[PBEsol] InI (Cmcm, orthorhombic), pressurized to 1 GPa: lattice constant a = 4.687 Å, lattice constant b = 12.29 Å, length of lattice vector c = 4.615 Å, D_calc = 6.041 g/cc, average distance from each atom to its closest neighbor = 3.182 Å, distance from iodine to the closest atom in its first coordination shell = 3.182 Å; vs observed: InI (Cmcm): a = 4.763, b = 12.781, c = 4.909 Å (diffraction, on the paper's own axes); InI (Cmcm) at ambient pressure: density = 5.32 g/cm³
[PBEsol] InAl2N3 (P3m1, trigonal), -1.5% isotropic strain within the (0001) plane: lattice constant a = 3.179 Å, length of lattice vector c = 8.067 Å, D_calc = 4.958 g/cc, average distance from each atom to its closest neighbor = 1.915 Å, distance from nitrogen to the closest atom in its first coordination shell = 1.856 Å, longest N bond length in the first coordination shell = 2.160 Å
[PBEsol] SrPd2P2 (I4/mmm, tetragonal): lattice constant a = 4.204 Å, length of lattice vector c = 9.708 Å, D_calc = 7.015 g/cc, average distance from each atom to its closest neighbor = 2.521 Å; vs observed: a = 4.241 Å (ThCr2Si2 type, X-ray powder diffraction)
[PBEsol] AlBP2 (P3m1, trigonal), uniaxial strain ε = -1.5% along [1-100]: lattice constant a = 3.450 Å, length of lattice vector c = 5.998 Å, D_calc = 2.654 g/cc, average distance from each atom to its closest neighbor = 2.070 Å, distance from boron to the closest atom in its first coordination shell = 1.976 Å, longest B bond length in the first coordination shell = 2.101 Å
[PBEsol] GaBAsSb (R3m, rhombohedral), +2.4% isotropic strain within the (0001) plane: lattice constant a = 3.929 Å, length of lattice vector c = 18.92 Å, D_calc = 5.462 g/cc, average distance from each atom to its closest neighbor = 2.243 Å, distance from antimony to the closest atom in its first coordination shell = 2.378 Å, longest Sb bond length in the first coordination shell = 2.637 Å
[PBEsol] NaCl-type CaSe: lattice constant a = 5.876 Å, D_calc = 3.898 g/cc, average distance from each atom to its closest neighbor = 2.938 Å; vs observed: a = 5.91 Å (host lattice for dilute Eu2+ doping), density = 3.8 g/cm³ (cubic, 298 K)
[PBEsol] AlSb (F-43m, cubic), uniaxial strain ε = +0.75% along [111]: lattice constant a = 6.164 Å, D_calc = 4.218 g/cc, average distance from each atom to its closest neighbor = 2.667 Å, distance from antimony to the closest atom in its first coordination shell = 2.667 Å, longest Sb bond length in the first coordination shell = 2.675 Å, average transverse strain = -0.165 %; vs observed: unstrained AlSb (F-43m): density = 4.26 g/cm³ (300 K); unstrained AlSb (sphalerite, F-43m): a = 6.136 Å (298 K)
[PBEsol] fcc Cu: lattice constant a = 3.563 Å, D_calc = 9.333 g/cc, average distance from each atom to its closest neighbor = 2.519 Å; vs observed: a = 3.615 Å (fcc), density = 8.96 g/cm³ (fc cubic, 293 K)
[PBEsol] AlB2-type ScB2 (P6/mmm): lattice constant a = 3.127 Å, length of lattice vector c = 3.483 Å, D_calc = 3.749 g/cc, average distance from each atom to its closest neighbor = 2.039 Å, distance from boron to the closest atom in its first coordination shell = 1.805 Å, longest B bond length in the first coordination shell = 1.805 Å; vs observed: a = 3.147, c = 3.516 Å (AlB2 type, 298 K), density = 3.642 g/cm³ (AlB2 type)
[PBEsol] antifluorite Li2Se, uniaxial strain ε = -2% along [111]: lattice constant a = 5.929 Å, D_calc = 2.960 g/cc, average distance from each atom to its closest neighbor = 2.540 Å, distance from selenium to the closest atom in its first coordination shell = 2.540 Å, longest Se bond length in the first coordination shell = 2.577 Å, average transverse strain = 0.384 %; vs observed: unstrained Li2Se (Fm-3m): a = 6.017 Å (295 K), density = 2.91 g/cm³
[PBEsol] TiHfCN (P4/mmm, tetragonal): lattice constant a = 3.113 Å, length of lattice vector c = 4.445 Å, D_calc = 9.730 g/cc, average distance from each atom to its closest neighbor = 2.201 Å
[PBEsol] ordered AlAs0.5Sb0.5 (P-4m2, tetragonal): lattice constant a = 4.183 Å, length of lattice vector c = 5.921 Å, D_calc = 4.018 g/cc, average distance from each atom to its closest neighbor = 2.532 Å, distance from aluminum to the closest atom in its first coordination shell = 2.500 Å, longest Al bond length in the first coordination shell = 2.628 Å
[PBEsol] CaCuO2 (P4/mmm): lattice constant a = 3.817 Å, length of lattice vector c = 3.150 Å, D_calc = 4.908 g/cc, average distance from each atom to its closest neighbor = 2.050 Å; vs observed: a = 3.853, c = 3.177 Å (powder)
[PBEsol] 2H-AgGaO2 (P63/mmc): lattice constant a = 2.986 Å, length of lattice vector c = 12.37 Å, D_calc = 7.287 g/cc, average distance from each atom to its closest neighbor = 2.019 Å
[PBEsol] vacancy-ordered double perovskite Rb2SnBr6: lattice constant a = 10.63 Å, D_calc = 4.256 g/cc, average distance from each atom to its closest neighbor = 2.870 Å; vs observed: a = 10.577 Å (single crystal, 101 K, single-crystal X-ray diffraction)
[PBEsol] B2 IrAl (Pm-3m), at 10 GPa: lattice constant a = 2.954 Å, D_calc = 14.12 g/cc, average distance from each atom to its closest neighbor = 2.558 Å, distance from iridium to the closest atom in its first coordination shell = 2.558 Å, longest Ir bond length in the first coordination shell = 2.558 Å, volumetric strain = -3.624 %; vs observed: IrAl (Pm-3m) at ambient pressure: a = 2.987 Å; IrAl (Pm-3m) at ambient pressure: density = 13.709 g/cm³ (X-ray)
[PBEsol] Li2ZrN2 (P-3m1, trigonal), -0.8% isotropic strain within the (0001) plane: lattice constant a = 3.233 Å, length of lattice vector c = 5.444 Å, D_calc = 4.486 g/cc, average distance from each atom to its closest neighbor = 2.091 Å, distance from nitrogen to the closest atom in its first coordination shell = 2.058 Å, longest N bond length in the first coordination shell = 2.227 Å; vs observed: unstrained Li2ZrN2 (P-3m1): a = 3.285, c = 5.461 Å (powder diffraction)
[PBEsol] layered LiRhO2: lattice constant a = 3.047 Å, length of lattice vector c = 13.90 Å, D_calc = 6.325 g/cc, average distance from each atom to its closest neighbor = 2.079 Å, average distance from Li to its 6 nearest neighbors = 2.166 Å; vs observed: a = 3.018, c = 14.2 Å (powder)
[PBEsol] antiperovskite Sc3SnC: lattice constant a = 4.484 Å, D_calc = 4.891 g/cc, average distance from each atom to its closest neighbor = 2.428 Å, average distance from Sn to its 12 nearest neighbors = 3.171 Å; vs observed: a = 4.516 Å (cubic antiperovskite)
[PBEsol] B1 ZrN, pressurized to 2.5 GPa: lattice constant a = 4.541 Å, D_calc = 7.466 g/cc, average distance from each atom to its closest neighbor = 2.270 Å, distance from zirconium to the closest atom in its first coordination shell = 2.270 Å, longest Zr bond length in the first coordination shell = 2.270 Å, volumetric strain = -0.907 %; vs observed: ZrN (cubic, Fm-3m) at ambient pressure: density = 7.32 g/cm³ (293 K); ZrN (fcc, Fm-3m) at ambient pressure: a = 4.577 Å
[PBEsol] C14 SrMg2 (P6_3/mmc, hexagonal) (remark: doubtful: the k-mesh, or the interpolation on it, may be too coarse): lattice constant a = 6.443 Å, length of lattice vector c = 10.16 Å; vs observed: a = 6.44, c = 10.49 Å (C14)
[PBEsol] C54 TiSi2, pressurized to 8 GPa: lattice constant a = 4.680 Å, lattice constant b = 8.025 Å, length of lattice vector c = 8.401 Å, D_calc = 4.380 g/cc, average distance from each atom to its closest neighbor = 2.489 Å, distance from titanium to the closest atom in its first coordination shell = 2.502 Å; vs observed: TiSi2 (Fddd): a = 4.8, b = 8.268, c = 8.552 Å (diffraction, on the paper's own axes); TiSi2 (Fddd) at ambient pressure: density = 4.07 g/cm³
[PBEsol] fcc Tc: lattice constant a = 3.833 Å, D_calc = 11.55 g/cc, average distance from each atom to its closest neighbor = 2.710 Å; vs observed: Tc (P63/mmc): density = 11.46 g/cm³ (293 K, macroscopic)
[PBEsol] HfNbC2 (R-3m): lattice constant a = 3.195 Å, length of lattice vector c = 15.70 Å, D_calc = 10.60 g/cc, average distance from each atom to its closest neighbor = 2.250 Å